First-principles data

According to PBEsol, Sr<sub>2</sub>CuBiO<sub>6</sub> (Fm-3m, cubic) has a density of states within about 0.2 eV of the Fermi energy of 0.261 states/eV per atom. At the PBEsol level, wolframite-type MgWO<sub>4</sub> (P2/c, monoclinic) (ε<sub>biax</sub> = -0.8% in the (100) plane) shows an a of 4.725 angstrom, a lattice parameter b of 5.636 angstrom, a lattice parameter c of 4.893 angstrom, a mass density of 6.936 g/cm3, a ⟨d<sub>NN</sub>⟩ of 1.880 angstrom and a shortest W–X distance (X in the first shell) of 1.803 angstrom. Measurements on MgWO4 (P2/c) find a = 4.689, b = 5.675, c = 4.929 Å (on the paper's own axes). Measurements on unstrained MgWO4 (monoclinic, P2/c) find a density of 6.8 g/cm³. At the PET-OMat-S+D3(BJ) (machine-learned potential) level, Hf5S8Se2 (P-3m1) shows an atomic volume of 22.0 Å^3/atom. At the PBEsol level, Cd<sub>4</sub>MgSe<sub>5</sub> (I-4m2, tetragonal) shows a hole effective mass (harmonic mean over directions) of 0.221 m_0, a G<sub>H</sub> of 15.23 GPa, a Young's modulus (Voigt–Reuss–Hill average) of 41.57 GPa, a C11 of 77.00 GPa and a C12 of 32.29 GPa. According to mBJ, ScInO<sub>3</sub> (R3c, rhombohedral) (ε<sub>biax</sub> = +1.2% in the (0001) plane) has a calculated lowest direct band-gap energy E<sub>dir</sub> of 4.687 eV. At the PBEsol level, Ba3SrNb2O9 (P-3m1) shows an atomic volume of 15.5 Å^3/atom. When Ba3SrNb2O9 (P63/mmc) is measured, the volume is 16.33 Å³/atom (diffraction). According to PBEsol, ScHf<sub>2</sub>TaO<sub>8</sub> (I-4, tetragonal) has an atomic volume of 10.7 Å^3/atom. At the PET-MAD-S 1.6 (machine-learned potential) level, TlHF<sub>2</sub> (P4/mmm, tetragonal) (remark: without LO-TO splitting) shows a highest optical phonon frequency at Γ of 1743 cm-1. At the r2SCAN+D3(BJ) level, TaWSe4 (P-3m1) (+0.5% biaxial strain in the (0001) plane) shows an a of 3.393 angstrom, a lattice parameter c of 25.91 angstrom, a mass density of 8.751 g/cm3, a ⟨d<sub>NN</sub>⟩ of 2.565 angstrom, a shortest W–X distance (X in the first shell) of 2.549 angstrom and a d<sub>max</sub> from W to its first coordination shell of 2.550 angstrom. Experimentally, unstrained W0.50Ta0.50Se2 (alloy, CdCl2 type, R-3m) has a density of 8.999 g/cm³ (powder, X-ray density). At the PBE level, CdZnS<sub>2</sub> (Ima2, orthorhombic) (ε<sub>biax</sub> = -1.5% in the (100) plane) shows an atomic volume of 22.6 Å^3/atom. According to RPBE, CdZnSeTe (P3m1, trigonal) has an atomic volume of 31.9 Å^3/atom. At the LDA level, In<sub>2</sub>Ga<sub>3</sub>N<sub>5</sub> (R3m, rhombohedral) (remark: doubtful: the gap is so narrow that the bands may be inverted) shows a hole effective mass (harmonic mean over directions) of 0.187 m_0. At the PBEsol level, CdAl<sub>2</sub>HfO<sub>6</sub> (P-3m1, trigonal) (ε<sub>biax</sub> = +1.5% in the (0001) plane) shows an atomic volume of 11.4 Å^3/atom. According to PBE, AlN (F-43m, cubic) has a mass density of 3.189 g/cm3, a ⟨d<sub>NN</sub>⟩ of 1.907 angstrom, an a of 4.403 angstrom and a ⟨d<sub>NN</sub>⟩ (N site, 4-fold coordination) of 1.907 angstrom. When AlN (F-43m) is measured, a = 4.38 Å (zincblende). When AlN (hexagonal, P63mc) is measured, the density is 3.26 g/cm³ (theoretical). At the PBE level, CoAsP (P2<sub>1</sub>, monoclinic) (ε<sub>biax</sub> = -3.6% in the (001) plane) shows an a of 5.544 angstrom, a lattice parameter b of 5.529 angstrom, a lattice parameter c of 5.852 angstrom, a mass density of 6.643 g/cm3, a ⟨d<sub>NN</sub>⟩ of 2.232 angstrom and a shortest P–X distance (X in the first shell) of 2.219 angstrom. According to r2SCAN, HfTiVN<sub>3</sub> (I4mm, tetragonal) (ε<sub>biax</sub> = -1.2% in the (001) plane) has an a of 3.011 angstrom, a lattice parameter c of 13.15 angstrom, a mass density of 8.895 g/cm3, a ⟨d<sub>NN</sub>⟩ of 2.067 angstrom, a shortest V–X distance (X in the first shell) of 2.065 angstrom and a d<sub>max</sub> from V to its first coordination shell of 2.335 angstrom. According to PBEsol, ZnSiO3 (R32) has a C33 of 432.2 GPa, a C44 of 86.69 GPa, a Poisson's ratio ν<sub>H</sub> in the Hill approximation of 0.332, a v<sub>L</sub> (polycrystal) of 8.121 km s⁻¹, an aggregate shear-wave velocity V<sub>S</sub> of 4.071 km s⁻¹ and a Debye temperature from elastic constants of 655.7 K. According to PBEsol, CsCu<sub>3</sub>HfSe<sub>4</sub> (P-43m, cubic) has a formation enthalpy of -0.50 eV/atom. According to GFN1-xTB (tight binding), Pb<sub>2</sub>SeTe (R-3m, rhombohedral) (ε<sub>biax</sub> = +0.5% in the (0001) plane) has a lowest zone-center optical phonon frequency (negative if imaginary) of -48.00 cm-1. At the PBEsol level, HfZr3O8 (P-42m) shows a G<sub>H</sub> of 74.87 GPa, a Young's modulus (Voigt–Reuss–Hill average) of 199.1 GPa, a C11 of 476.7 GPa, a C12 of 130.6 GPa and a C13 of 68.30 GPa. According to r2SCAN+rVV10, litharge (PbO) has an atomic volume of 19.7 Å^3/atom. As measured, it has a volume of 19.64 Å³/atom (diffraction). At the GW (G0W0@PBE) level, Janus SnSSe (P3m1) (+1.6% biaxial strain in the (0001) plane, other dimensions held) shows a calculated energy band gap of 1.22 eV. In experiments on SnSSe (alloy, P-3m1), the band gap is 1.59 eV (nanostructure, diffuse reflectance). According to r2SCAN+D3(BJ), AuBiBr<sub>4</sub> (Cmmm, orthorhombic) (remark: doubtful: it includes the strain energy of another functional's geometry) has a formation enthalpy of -0.65 eV/atom. At the r2SCAN level, HgZnS<sub>2</sub> (P6<sub>3</sub>mc, hexagonal) shows a calculated energy band gap of 0.79 eV. At the PET-OMat-S+D3(BJ) (machine-learned potential) level, WMo3S6Se2 (P-6m2) shows a C44 of 15.15 GPa and a Poisson's ratio ν<sub>H</sub> in the Hill approximation of 0.240. According to PBEsol, VCuI<sub>2</sub>F (P2/m, monoclinic) (fixed VCuBr<sub>2</sub>F cell) has a maximum local spin moment of 1.782 μB. According to PBEsol, MgPbZr2O6 (Pmm2) has a mass density of 5.957 g/cm3, a ⟨d<sub>NN</sub>⟩ of 2.025 angstrom, an a of 4.015 angstrom, a lattice parameter b of 5.783 angstrom, a lattice parameter c of 6.121 angstrom and a ⟨d<sub>NN</sub>⟩ (Mg site, 5-fold coordination) of 2.319 angstrom. According to PBE, Sc2InN3 (C2/m) (+0.8% biaxial strain in the (001) plane) has a d<sub>max</sub> from In to its first coordination shell of 2.351 angstrom and a relative change in the (001) interplanar spacing of -0.589 %. According to rev-vdW-DF2, PbZrNAs (P3m1, trigonal) has an a of 3.466 angstrom, a lattice parameter c of 8.596 angstrom, a mass density of 7.191 g/cm3, a ⟨d<sub>NN</sub>⟩ of 2.444 angstrom, a shortest As–X distance (X in the first shell) of 2.679 angstrom and a d<sub>max</sub> from As to its first coordination shell of 2.679 angstrom. At the PET-OMAD-S (machine-learned potential) level, In2AlAs2Sb (Imm2) shows a G<sub>H</sub> of 25.69 GPa, a Young's modulus (Voigt–Reuss–Hill average) of 66.26 GPa, a Poisson's ratio ν<sub>H</sub> in the Hill approximation of 0.290, an estimated Vickers hardness (empirical correlation) of 3.879 GPa, a v<sub>L</sub> (polycrystal) of 4.105 km s⁻¹ and an aggregate shear-wave velocity V<sub>S</sub> of 2.234 km s⁻¹. According to MACE-MPA-0 (machine-learned potential), ZrTaPdZn (P4mm) has a lowest zone-center optical phonon frequency (negative if imaginary) of 94.54 cm-1. At the WC level, Hg<sub>2</sub>Cd<sub>2</sub>S<sub>3</sub>Se (P3m1, trigonal) shows a formation enthalpy of -0.41 eV/atom.